Computed values

Be2InN2Cl (space group P-6m2) by MS2 (remark: doubtful) -> hole conductivity effective mass (directional harmonic mean) 0.859 m0
Zr2SiGe (space group Pmmm) by MACE-MPA-0 (machine-learned potential) (remark: without LO-TO splitting) -> maximum zone-center phonon frequency (no LO-TO splitting) 304 1/cm
Ba2BiNbO6 (space group Amm2) by DFT (PBE) -> unit-cell parameter a 8.348 angstrom, lattice parameter b 6.409 angstrom, cell length c 6.572 angstrom, theoretical density 6.352 g/cm³, average nearest-neighbour interatomic distance 2.163 angstrom
rhombohedral BiFeO3 (space group R3c), at 2.5 GPa by DFT (PBE) -> largest atomic spin magnetic moment 3.677 Bohr magnetons; vs expt.: BiFeO3 (R3c): ordered moment = 3.9 μB (for Fe, give or take 0.2, including the spin that spreads onto neighbouring oxygen, at 5 K, by inelastic neutron scattering, on a single crystal)
LiHgSi12 (space group P6/mmm) by DFT (PBE) -> formation energy per atom 0.50 eV per atom
BN (space group Fmm2), -1.2% axial strain in the [100] direction by rev-vdW-DF2 -> softest optical mode frequency at q = 0 (negative if unstable) 742.6 1/cm
Ba2ZrSnO6 (space group P4/mmm) by DFT (PBE) -> me* 0.30 m0
Ga7BP8 (space group Pm) by DFT (PBEsol) (remark: without LO-TO splitting) -> maximum zone-center phonon frequency (no LO-TO splitting) 634 1/cm
TiGe2 (space group P6/mmm) by r2SCAN meta-GGA (remark: doubtful) -> DOS at EF 0.536 states/eV per atom
RuPtCu2Al8 (space group C2) by DFT (PBEsol) -> calculated band gap 0.00 eV
o-HfO2 (space group Pca21), +1% biaxial strain parallel to (001) by HSE06 hybrid DFT -> calculated minimum direct band gap 6.302 eV; vs expt.: unstrained HfO2 (monoclinic, P21/c): smallest direct gap = 5.61 eV (powder, 300 K, diffuse reflectance)
InAsN2 (space group P-4m2) by PET-OMAD-S (machine-learned potential) -> formation energy per atom 0.46 eV per atom
Sc3Al2N5 (space group C2/m), -4.5% biaxial strain in the (100) plane by PET-MAD-S 1.6 (machine-learned potential) -> volume 9.4 Å³/atom
cinnabar HgTe by optB88-vdW -> elastic stiffness c44 15.55 GPa, polycrystalline Poisson's ratio ν (Hill average) 0.283, isotropic aggregate VP 2.155 km/s, polycrystalline shear wave velocity 1.185 km/s, θD from elastic constants 122.5 K; vs expt.: HgTe (F-43m): Poisson's ratio = 0.35 (290 K, Hill average from single-crystal stiffnesses), longitudinal speed of sound = 2.76 km/s (298 K), Debye temperature = 147.5 K (calorimetric, limit T to 0 K)
Ru4Ir (space group P-3m1), -1.5% axial strain in the [0001] direction by DFT-LDA -> N(E) within ~0.2 eV of EF 0.814 states/eV per atom
LaPt2GeSn (space group Pmm2) by DFT (PBEsol) -> N(E) within ~0.2 eV of EF 0.585 states/eV per atom
MoGa4 (space group Immm), lattice fixed to that of CrGa4 by DFT (PBE) -> magnetic moment 0.11 μ_B/atom
Ca3CTe (space group Pm-3m) by DFT (PBEsol) -> formation energy per atom -0.57 eV per atom
β-cristobalite SiO2 (space group I-42d) by GW (G0W0@PBE) -> calculated minimum direct band gap 8.745 eV; vs expt.: SiO2 (P42/mnm): optical gap = 8.75 eV (single crystal, 290 K, optical absorption threshold)
HfZrO4 (space group C2/m), on the lattice of HfTiO4 by r2SCAN meta-GGA -> calculated band gap 4.89 eV
Cu4ICl3 (space group P-43m), -1% biaxial strain parallel to (111) by GFN1-xTB (tight binding) -> calculated minimum direct band gap 1.822 eV
Pb2BiTaO6 (space group P4/mmm) by DFT (PBEsol) -> N(E) within ~0.2 eV of EF 0.169 states/eV per atom
CoAgZn2 (space group P4/mmm), -1% biaxial strain parallel to (001) by DFT (PBE) (remark: without LO-TO splitting) -> maximum zone-center phonon frequency (no LO-TO splitting) 229 1/cm
Cd2Zn3S3Se2 (space group R3m), -0.8% biaxial strain parallel to (0001) by WC -> hole conductivity effective mass (directional harmonic mean) 0.341 m0
Au2CuSn3 (space group C2/m), -3.6% biaxial strain parallel to (100) by r2SCAN meta-GGA -> volume 20.8 Å³/atom
bcc W by CHGNet 0.3.0 (machine-learned potential) -> arithmetic mean of the Voigt and Reuss shear moduli 53.57 GPa, E_VRH 150.5 GPa, elastic stiffness c11 321.2 GPa, elastic stiffness c12 235.6 GPa, elastic stiffness c44 62.28 GPa, polycrystalline Poisson's ratio ν (Hill average) 0.405; vs expt.: shear modulus = 148 GPa (drawn), Young's modulus = 400 GPa (wire), C11 = 501 GPa (cubic, single crystal, 293 K), C12 = 200 GPa (single crystal, 298 K), C44 = 160.7 GPa (single crystal, 300 K, adiabatic), Poisson's ratio = 0.28 (bulk)
β-Sn3N4 (space group P63/m), -3% biaxial strain in the (0001) plane, other dimensions held by revPBE -> calculated minimum direct band gap 0.515 eV; vs expt.: unstrained Sn3N4 (γ, spinel, Fd-3m): band gap = 1.55 eV
PbTaSbO6 (space group F-43m) by DFT (PBEsol) -> formation energy per atom -1.92 eV per atom
SnC7 (space group P-43m) by DFT (PBE) -> softest optical mode frequency at q = 0 (negative if unstable) 303.6 1/cm
TaMo7 (space group C2/m) by DFT-LDA -> calculated band gap 0.00 eV
Ni2AuAlSb2 (space group R3m), -2.4% biaxial strain parallel to (0001) by DFT (PBE) -> calculated band gap 0.00 eV
W2MoO9 (space group Cmmm), -1% biaxial strain in the (001) plane by DFT (PBE) -> first-shell W bond distance (max.) 1.917 angstrom, lattice strain perpendicular to the (001) planes 0.118 %